With PBE, we obtain for tetragonal sodium perrhenate in I4_1/a, no. 88 a calculated largest gap near EF of 3.798 eV and a calculated energy gap between occupied and unoccupied states of 3.798 eV.
Calculations on rhombohedral ScAl3O6 in R3, no. 146 with LAK yield a calculated largest gap near EF of 5.996 eV and a calculated energy gap between occupied and unoccupied states of 5.996 eV.
Calculations on monoclinic W2MoS5Te in Cm, no. 8 with vdW-DF-cx yield a calculated largest gap near EF of 1.002 eV and a calculated energy gap between occupied and unoccupied states of 1.002 eV.
Calculations on monoclinic GaAlO3 with r²SCAN0 yield a calculated largest gap near EF of 5.980 eV and a calculated energy gap between occupied and unoccupied states of 5.980 eV. Experiment gives GaAlO3 (alloy, R-3c) a band gap of 6.45 eV (film, XPS energy-loss onset).